Q: What does r2SCAN+rVV10 give for LiBeN in #14?
A: The Wulff shape elongation is 1.22, the flatness of the minimum-surface-energy crystal shape is 1.748, the fractional area of the dominant set of symmetry-equivalent faces on the Wulff polyhedron is 36 %, the mean specific surface energy of the Wulff polyhedron is 1.25 J m⁻², the formation energy E_f of 5 nm NPs is -0.932 eV/atom and the equilibrium morphology sphericity is 0.86.

Q: What does DFT (r2SCAN) give for the (01-18) surface plane of Ta₂NbC₂ in #166?
A: The work function Φ is 3.6 eV.

Task: estimate the DFT (r2SCAN) result for the (110) surface plane of NbV in #221.
Answer: adsorption energy E_ads of O at the r2SCAN level -2.712 eV

Task: estimate the r2SCAN+U result for rutile SnO2 in P42/mnm (no spin).
Answer: mean atomic volume 12 A^3/atom
Experiment gives SnO2 (P42/mnm) a volume of 11.92 Å³/atom (diffraction).